First-principles data

[PBE] iron nickel phosphide Fe8Ni4P5 (space group I4/m): E_f = -0.39 eV/atom
[WC] ordered Hf0.5Zr0.5NbN2 (space group Pmm2): mean density of states in a window of roughly ±0.2 eV centred on EF = 0.436 states/eV per atom
[optB88-vdW] ReWS2Te2 (space group P-6m2): atomic volume = 22.6 Å3/atom
[PBE+D3(BJ)] tantalum iridium sulfide TaIrS4 (space group Pmn2_1), +1.6% equibiaxial strain in (001): longest S bond length in the first coordination shell = 2.614 Å, lattice strain perpendicular to the (001) planes = -1.152 %
[PBE] ordered Hf0.5Zr0.5SiO4 (space group Pm): E_f = -2.93 eV/atom
[PBE] rhombohedral perovskite lanthanum manganese oxide: magnetization M = 0.80 μB per atom
[HSE06] manganese(II) selenate (space group Cmcm), ferromagnetic order (remark: doubtful: the step to a band edge, which was taken from another method's bands, may not hold here): computed band-gap energy = 2.81 eV
[PBE] titanium vanadium oxide TiVO4 (space group P2_1/m), -4.5% biaxial strain parallel to (100), zero out-of-plane strain: CBM effective mass = 1.50 mₑ
[r²SCAN] zirconium tin platinum selenide ZrSn2PtSe8 (space group C2/m): density = 6.099 g cm⁻³, mean nearest-neighbour (NN) spacing = 2.602 Å, length of lattice vector a = 13.13 Å, b = 7.734 Å, lattice constant c = 7.470 Å, conventional-cell β = 124.0 deg
[PBEsol] molybdenum iron sulfide Mo4FeS8 (space group F-43m): atomic volume = 17.1 Å3/atom
[rigid-ion Morse (force field)] ordered Mg0.5Zn0.5O (space group R-3m) (remark: without LO-TO splitting): ω_max(Γ) = 706 cm^-1
[AM05] ordered Sc0.5Al0.5N (space group P4/mmm), +1.6% equibiaxial strain in (100): computed band-gap energy = 0.55 eV
[r²SCAN] L12 Pt3V: atomic volume = 14.8 Å3/atom [experimental value: volume 14.49 Å³/atom (diffraction)]
[PBE0@PBE] BiCdO2Cl (space group Cmcm): computed band-gap energy = 3.81 eV
[PBEsol] TiNbMo2 (space group P2/m): average distance from the Ti site to its 8 nearest neighbors = 2.740 Å
[SevenNet-l3i5 (machine-learned potential)] AuAgZn2 (space group Fm-3m), +2.4% biaxial strain in the (001) plane, other dimensions held: energy difference ΔE with respect to the unstrained lattice = 11.26 meV atom⁻¹, average in-plane stress (σxx + σyy)/2 (tensile > 0) = 4.357 GPa
[rev-vdW-DF2] gallium mononitride (space group P-6m2): E_f = -0.23 eV/atom [experimental value: GaN (P63mc): formation enthalpy -130 kJ/mol (a quantity whose measured values have been debated)]
[PBEsol] zinc-blende ZnS, +2% [111] uniaxial strain (remark: without LO-TO splitting): ω_max(Γ) = 277 cm^-1 [experimental value: unstrained ZnS (F-43m): highest zone-centre phonon 276.9 cm⁻¹ (inelastic neutron scattering at room temperature)]
[PBEsol] niobium molybdenum selenide NbMo2Se4 (space group C2/m), +2% [001] uniaxial strain: longest Se bond length in the first coordination shell = 2.731 Å, mean strain normal to the load axis = -0.624 %
[LDA] Fe2TiO4 (space group Fd-3m): E_f = -2.09 eV/atom [experimental value: formation enthalpy -1488.5 kJ/mol (ulvospinel, 298 K)]
[r²SCAN] potassium tantalum vanadium oxide K2TaVO6 (space group P4/mmm): computed band-gap energy = 0.26 eV
[CHGNet 0.3.0+D3(BJ) (machine-learned potential)] ordered Ga0.5Al0.5Sb (space group R3m), strained +2.25% in shear between [1-100] and [11-20] (remark: without LO-TO splitting): ω_max(Γ) = 273 cm^-1
[r²SCAN] manganese cadmium telluride MnCdTe2 (space group P-3m1): magnetization M = 1.25 μB per atom
[revTPSS] Fe2AsBr (space group P-6m2), no spin (remark: doubtful: it includes the strain energy of another functional's geometry): ΔE relative to the FM-initialized calculation = 385.2 meV per Fe atom